Calculated properties

SevenNet-l3i5 (machine-learned potential) predicts that tetragonal ordered La3Zn2Al0.5In0.5 (I4/mmm) has a formation energy from the elements of -0.37 eV per atom.
PBEsol+U+D4 gives trigonal ordered Zn0.5Hg0.5Se (P3m1) an atomic volume of 25.1 Å³ per atom.
r2SCAN meta-GGA predicts that tetragonal HfMoN (P4/nmm) has a (ρλ)_c of 15.01 10⁻¹⁶ Ω m².
rVV10 predicts that triclinic PCl3 (phosphorus(III) chloride) (P-1) has a formation energy from the elements of -0.84 eV per atom.
PBEsol+DMFT predicts that monoclinic V10CrMo (C2/m) has a maximum long-time d-shell magnetic moment in the paramagnetic phase of 0.363 μB, an instantaneous d-shell moment (maximum over sites) of 2.028 μB and a quasiparticle mass renormalisation of 1.325.
OFR2 gives tetragonal Pd5Pt (P4/mmm) an atomic volume of 14.7 Å³ per atom.
M06-2X predicts that trigonal ordered Mg0.125Hg0.25Zn0.625Se (P3m1) (lattice fixed to that of MgHg2Zn5S8) has a theoretical E_g^dir of 4.210 eV.
DFT-LDA gives tetragonal MgSn2S3 (I4/mmm) an atomic volume of 21.6 Å³ per atom.
r2SCAN meta-GGA predicts that AgP2 (P21/c) has a lowest optical phonon frequency at Γ (imaginary shown as negative) of 53.09 1/cm, a mean κ_lat (T = 300 K) of 1.273 W/(m K) and an orientation-averaged phonon thermal conductivity at room temperature for isotopically pure material of 1.274 W/(m K). Experimentally, AgP2 (P21/c) has a thermal conductivity of 1.2 W/(m K) (polycrystal, 295 K, less the electrons' part, lattice part of the measured thermal conductivity).
DFT (PBEsol) predicts that orthorhombic InGaBSb3 (Imm2) has a theoretical band gap E_g of 0.00 eV.
DFT-LDA predicts that tetragonal FeIr3 (P4/mmm) has a mean density of states in a window of roughly ±0.4 eV centred on E_F of 1.102 states/eV per atom and a maximum spin magnetic moment on a single atom of 2.173 μB.
rVV10 predicts that 1T-manganese diselenide has an atomic volume of 21.1 Å³ per atom. Measurements on MnSe2 (Pa-3) find a volume of 22.02 Å³/atom (diffraction).
DFT (PBEsol) predicts that monoclinic CuInSn (P2/m) (remark: doubtful) has a mass density of 8.130 g cm⁻³ and a cell angle beta (conventional cell) of 106.2 degrees.
MGGAC predicts that rhombohedral Li2ZrCl6 (lithium hexachlorozirconate) (R-3) (remark: doubtful) has an electron effective mass of 3.56 m0.
DFT (PBEsol) predicts that tetragonal TaNi (P4/nmm) (ε_biax = +1.5% in the (001) plane) (remark: without LO-TO splitting) has a top zone-centre optical mode of 222 1/cm.
BEEF-vdW gives L12-ordered CrPt3 ((001)-plane biaxial strain: +1.5%, cell clamped out of plane) a magnetization M of 0.72 μB/atom. As measured, unstrained CrPt3 (Cu3Au type, Pm-3m) has a saturation moment per atom of 0.545 μB (0 K, ordered state).